In experiments on MgSO4 (Cmcm), the density is 2.93 g/cm³ and a = 5.169, b = 7.868, c = 6.467 Å (4 K, diffraction, on the paper's own axes). alpha-MgSO4 was studied in PBE, where its theoretical density equals 2.901 g/cc, its average nearest-neighbor distance equals 1.574 Å, its unit cell dimension a equals 5.216 Å, its unit-cell edge length b equals 8.005 Å, its c equals 6.599 Å and its mean interatomic distance between magnesium and its 6 nearest neighbouring atoms equals 2.126 Å.
TaWMo4 in Cmmm (1 + 1 superlattice) was studied in r²SCAN, where its theoretical density equals 12.93 g/cc, its average nearest-neighbor distance equals 2.721 Å, its unit cell dimension a equals 3.175 Å, its unit-cell edge length b equals 4.514 Å, its c equals 13.42 Å and its mean interatomic distance between tungsten and its 8 nearest neighbouring atoms equals 2.743 Å.
Pd3Au2 in Immm, orthorhombic was studied in PBE, where its theoretical density equals 14.51 g/cc, its average nearest-neighbor distance equals 2.829 Å, its unit cell dimension a equals 2.846 Å, its unit-cell edge length b equals 4.012 Å, its c equals 14.29 Å and its mean interatomic distance between gold and its 12 nearest neighbouring atoms equals 2.850 Å.
Within PBEsol, AlGaAg2S4 in I-4, tetragonal is found to have a theoretical density of 4.399 g/cc, an average nearest-neighbor distance of 2.327 Å, a unit cell dimension a of 5.640 Å, a c of 10.46 Å and a mean interatomic distance between sulfur and its 4 nearest neighbouring atoms of 2.390 Å.
Within PBE, NbTaPSbS2 in Pm, monoclinic ((2,2) superlattice) is found to have a theoretical density of 6.958 g/cc, an average nearest-neighbor distance of 2.515 Å, a unit cell dimension a of 8.063 Å, a unit-cell edge length b of 3.316 Å, a c of 8.835 Å and a ∠(a, c) of the conventional cell of 97.41 degrees.
Within PBEsol, NbTaSrLi2O7 in I4mm, tetragonal ((1,1) superlattice) is found to have a theoretical density of 5.744 g/cc, an average nearest-neighbor distance of 2.028 Å, a unit cell dimension a of 3.947 Å, a c of 18.08 Å, a mean interatomic distance between niobium and its 6 nearest neighbouring atoms of 1.982 Å and a mean interatomic distance between tantalum and its 6 nearest neighbouring atoms of 1.982 Å.
Y2TaNbO8 in P-4m2 (1 + 1 superlattice) was studied in PBE, where its theoretical density equals 5.360 g/cc, its average nearest-neighbor distance equals 2.026 Å, its unit cell dimension a equals 4.020 Å, its c equals 11.11 Å, its mean interatomic distance between niobium and its 6 nearest neighbouring atoms equals 2.011 Å and its mean interatomic distance between tantalum and its 6 nearest neighbouring atoms equals 2.013 Å.
Within PBE, ZnCdTe2 in P3m1 (4 + 4 superlattice) is found to have a theoretical density of 5.470 g/cc, an average nearest-neighbor distance of 2.749 Å, a unit cell dimension a of 4.510 Å, a c of 29.85 Å, a mean interatomic distance between zinc and its 4 nearest neighbouring atoms of 2.723 Å and a mean interatomic distance between cadmium and its 4 nearest neighbouring atoms of 2.829 Å.
Within PBE, GaAlIn2N4 in P2221, orthorhombic ((2,2) superlattice) is found to have a theoretical density of 5.922 g/cc, an average nearest-neighbor distance of 1.996 Å, a unit cell dimension a of 4.782 Å, a unit-cell edge length b of 9.376 Å, a c of 4.783 Å and a mean interatomic distance between aluminum and its 4 nearest neighbouring atoms of 1.916 Å.
Within PBE, LuYO3 in P3m1, trigonal ((3,3) superlattice) is found to have a theoretical density of 7.837 g/cc, an average nearest-neighbor distance of 2.247 Å, a unit cell dimension a of 3.618 Å, a c of 17.49 Å, a mean interatomic distance between yttrium and its 7 nearest neighbouring atoms of 2.372 Å and a mean interatomic distance between lutetium and its 7 nearest neighbouring atoms of 2.335 Å.
Mn6AgZnC2 in P4/mmm was studied in PBEsol, where its theoretical density equals 7.636 g/cc, its average nearest-neighbor distance equals 2.081 Å, its unit cell dimension a equals 3.852 Å, its c equals 7.725 Å and its mean interatomic distance between carbon and its 6 nearest neighbouring atoms equals 1.929 Å.
Within PBE+D3(BJ), VGeSe4 in P-3m1 (1 + 1 superlattice) is found to have a theoretical density of 5.911 g/cc, an average nearest-neighbor distance of 2.526 Å, a unit cell dimension a of 3.502 Å, a c of 11.62 Å, a mean interatomic distance between vanadium and its 6 nearest neighbouring atoms of 2.516 Å and a mean interatomic distance between germanium and its 6 nearest neighbouring atoms of 2.537 Å.
TaMoSe2S2 in P-6m2, hexagonal ((2,2) superlattice) was studied in PBE+D3(BJ), where its theoretical density equals 7.183 g/cc, its average nearest-neighbor distance equals 2.500 Å, its unit cell dimension a equals 3.285 Å, its c equals 12.35 Å, its mean interatomic distance between sulfur and its 3 nearest neighbouring atoms equals 2.432 Å and its mean interatomic distance between selenium and its 3 nearest neighbouring atoms equals 2.569 Å.
Pt3SnPbTeS in R3m (2 + 2 superlattice) was studied in PBE, where its theoretical density equals 10.97 g/cc, its average nearest-neighbor distance equals 2.537 Å, its unit cell dimension a equals 6.274 Å, its c equals 28.53 Å, its mean interatomic distance between lead and its 6 nearest neighbouring atoms equals 3.127 Å and its mean interatomic distance between tin and its 6 nearest neighbouring atoms equals 2.986 Å.
Within r²SCAN, ZnCdMg2Se2S2 in C2/m, monoclinic ((2,2) superlattice) is found to have a theoretical density of 4.795 g/cc, an average nearest-neighbor distance of 2.608 Å, a unit cell dimension a of 12.58 Å, a unit-cell edge length b of 3.779 Å, a c of 6.625 Å and a ∠(a, c) of the conventional cell of 99.56 degrees.
ordered Zr0.5Ti0.5 in P-6m2, hexagonal ((1,1) superlattice) was studied in PBEsol, where its theoretical density equals 5.891 g/cc, its average nearest-neighbor distance equals 3.001 Å, its unit cell dimension a equals 3.053 Å, its c equals 4.856 Å, its mean interatomic distance between zirconium and its 12 nearest neighbouring atoms equals 3.027 Å and its mean interatomic distance between titanium and its 12 nearest neighbouring atoms equals 3.027 Å.
In the lab, PtCs2C2 (P-3m1) shows a = 5.63, c = 5.229 Å (diffraction). PtCs2C2 in P-3m1, trigonal was studied in r²SCAN, where its theoretical density equals 5.484 g/cc, its average nearest-neighbor distance equals 2.236 Å, its unit cell dimension a equals 5.703 Å, its c equals 5.213 Å and its mean interatomic distance between platinum and its 2 nearest neighbouring atoms equals 1.972 Å.
SnHfLaKO6 in P4/mmm, tetragonal ((2,2) superlattice) was studied in PBEsol, where its theoretical density equals 7.031 g/cc, its average nearest-neighbor distance equals 2.188 Å, its unit cell dimension a equals 4.061 Å, its c equals 16.36 Å, its mean interatomic distance between tin and its 6 nearest neighbouring atoms equals 2.047 Å and its mean interatomic distance between hafnium and its 6 nearest neighbouring atoms equals 2.052 Å.
Ru6ScZrC2 in P4/mmm, tetragonal ((1,1) superlattice) was studied in PBE, where its theoretical density equals 9.354 g/cc, its average nearest-neighbor distance equals 2.206 Å, its unit cell dimension a equals 4.082 Å, its c equals 8.168 Å, its mean interatomic distance between zirconium and its 12 nearest neighbouring atoms equals 2.877 Å and its mean interatomic distance between scandium and its 12 nearest neighbouring atoms equals 2.897 Å.
Within r²SCAN, TaYSiGe in Pmc21, orthorhombic ((1,1) superlattice) is found to have a theoretical density of 8.390 g/cc, an average nearest-neighbor distance of 2.620 Å, a unit cell dimension a of 3.843 Å, a unit-cell edge length b of 5.413 Å, a c of 7.051 Å and a mean interatomic distance between silicon and its 2 nearest neighbouring atoms of 2.508 Å.
Within PBEsol, AlAgSeS in I212121, orthorhombic ((1,1) superlattice) is found to have a theoretical density of 4.584 g/cc, an average nearest-neighbor distance of 2.361 Å, a unit cell dimension a of 5.683 Å, a unit-cell edge length b of 5.841 Å, a c of 10.73 Å and a mean interatomic distance between selenium and its 4 nearest neighbouring atoms of 2.506 Å.
B2NAs in R3m was studied in PBE, where its theoretical density equals 4.620 g/cc, its average nearest-neighbor distance equals 1.726 Å, its unit cell dimension a equals 3.033 Å, its c equals 14.96 Å and its mean interatomic distance between arsenic and its 4 nearest neighbouring atoms equals 1.979 Å.
ordered In0.75Al0.25As in Amm2, orthorhombic was studied in PBE, where its theoretical density equals 4.984 g/cc, its average nearest-neighbor distance equals 2.580 Å, its unit cell dimension a equals 4.287 Å, its unit-cell edge length b equals 8.587 Å, its c equals 12.15 Å and its mean interatomic distance between arsenic and its 4 nearest neighbouring atoms equals 2.630 Å.
W2NbTaC2N2 in Pm, monoclinic ((2,2) superlattice) was studied in r²SCAN, where its theoretical density equals 13.50 g/cc, its average nearest-neighbor distance equals 2.209 Å, its unit cell dimension a equals 5.872 Å, its unit-cell edge length b equals 2.859 Å, its c equals 10.16 Å and its ∠(a, c) of the conventional cell equals 90.00 degrees.